DFT results

r²SCAN predicts that Al3Tl2P3S3 in Pm has a cell volume per atom of 24 Å³/atom.
PBEsol gives Mg2CdO3 in P-3m1, #164 (remark: without LO-TO splitting) a top zone-centre optical mode of 575 cm⁻¹.
LDA predicts that lithium aluminum disulfide in I-42d, #122 has a lowest zone-center optical phonon frequency (negative if imaginary) of 124.7 cm⁻¹.
GFN1-xTB (tight binding) predicts that ordered W0.5Mo0.5S1.75Se0.25 in P3m1, #156 ((0001) biaxial strain, ε∥ = +1.5%, ε⊥ = 0) (remark: doubtful: it relaxed to a cell whose proportions differ from the given one's by over 8%) has a strain-induced change in total energy of 5.120 meV per atom and an average in-plane normal stress (+ tensile, − compressive) of 3.020 GPa.
PET-OMat-S (machine-learned potential) gives K2CrH5 in P4/mmm a cell volume per atom of 16 Å³/atom.
PBEsol gives CdLaPt2Al2 in P-3m1 a C33 of 119.9 GPa, a C44 of 35.61 GPa, a Poisson's ratio (Voigt–Reuss–Hill average) of 0.337, a polycrystalline longitudinal elastic wave velocity vl of 4.058 km s⁻¹, a shear sound speed (polycrystalline) of 2.012 km s⁻¹ and a Debye temperature ΘD from the average sound velocity of 250.1 K.
HSE06 predicts that NiSnF6 in R-3, #148 (uniaxially strained by -1% along [0001]) has a cell length a of 5.332 Å, a lattice parameter c of 13.64 Å, a mass per unit volume of 4.324 g/cc, a nearest-neighbor distance averaged over all atoms of 1.973 Å, a shortest center-to-vertex distance in the Sn coordination polyhedron of 1.968 Å and a longest Sn–neighbour distance in the first coordination sphere of 1.968 Å. As measured, unstrained NiSnF6 (R-3) has a = 5.15 Å (powder, uncertain last digit).
PET-OMAD-S (machine-learned potential) gives TiSiC2 in P-4m2, #115 (uniaxially strained by +1.6% along [100]) a lattice thermal conductivity at 300 K, averaged over x, y and z of 90.10 W/(m·K), an in-plane (⊥ c) lattice thermal conductivity at 300 K of 105.2 W/(m·K), a phonon thermal conductivity along the c-axis at 300 K of 59.96 W/(m·K) and a directionally averaged lattice thermal conductivity at 300 K without isotope scattering of 98.74 W/(m·K).